{"formula": "rhombohedral Cd3HgS2Se2", "sg": "R3m", "xc": "HSE06", "calculated smallest direct gap [eV]": 0.980}
{"formula": "tetragonal YLuV2Se8", "sg": "I-4", "case": "under biaxial strain of +1.5% in the (001) plane, other dimensions fixed", "xc": "HSE12", "calculated smallest direct gap [eV]": 1.189}
{"formula": "monoclinic Tl3TeBr", "sg": "C2/m", "case": "constrained to the Tl3TeCl lattice", "xc": "LDA", "calculated smallest direct gap [eV]": 0.622}
{"formula": "rhombohedral CdZn3S2Te2", "sg": "R3m", "xc": "SCAN0", "calculated smallest direct gap [eV]": 1.551}
{"formula": "wolframite-type GaTaO4", "xc": "HSE06", "calculated smallest direct gap [eV]": 5.412}
{"formula": "tetragonal LaLuCu2O2Se2", "sg": "P4mm", "case": "-1% (100) biaxial strain", "xc": "HSE06", "calculated smallest direct gap [eV]": 2.122}
{"formula": "hexagonal WSTe", "sg": "P-6m2", "xc": "HISS", "calculated smallest direct gap [eV]": 0.166}
{"formula": "tetragonal CuAl2AsS2", "sg": "I-4m2", "xc": "evGW0@r2SCAN", "calculated smallest direct gap [eV]": 1.786}
{"formula": "rhombohedral BaSrAsI", "sg": "R3m", "xc": "HSE06", "calculated smallest direct gap [eV]": 2.123}
{"formula": "hexagonal AgAuAl2O4", "sg": "P-6m2", "case": "at 5 gigapascals", "xc": "TASK", "calculated smallest direct gap [eV]": 2.656}
{"formula": "rhombohedral Sb2S2Te", "sg": "R-3m", "case": "under biaxial strain of +1.5% in the (0001) plane, other dimensions fixed", "xc": "PBEsol+D3", "calculated smallest direct gap [eV]": 0.484}
{"formula": "Si7C", "sg": "Pmm2", "xc": "HSE06", "calculated smallest direct gap [eV]": 0.265}
{"formula": "cubic perovskite KTaO3", "case": "+0.75% (110) biaxial strain", "xc": "r2SCAN", "calculated smallest direct gap [eV]": 3.165, "expt.": "unstrained KTaO3 (Pm-3m): smallest direct gap = 4.35 eV (single crystal, spectroscopic ellipsometry)"}
{"formula": "KRhSe2", "sg": "R3m", "case": "+1.5% biaxial strain in the (0001) plane", "xc": "HSE12", "calculated smallest direct gap [eV]": 2.215, "energy relative to the unstrained cell [meV/atom]": 4.515, "mean in-plane stress, positive in tension [GPa]": 2.086}
{"formula": "CaBiAsO6", "sg": "P312", "case": "-1% biaxial strain in the (11-20) plane", "xc": "RS-DDH", "calculated smallest direct gap [eV]": 4.199}
{"formula": "zinc-blende BeSe", "case": "under biaxial strain of +3% in the (001) plane, other dimensions fixed", "xc": "r2SCAN-L", "calculated smallest direct gap [eV]": 4.177, "expt.": "unstrained BeSe (zincblende, F-43m): smallest direct gap = 5.5 eV (direct gap at zone centre)"}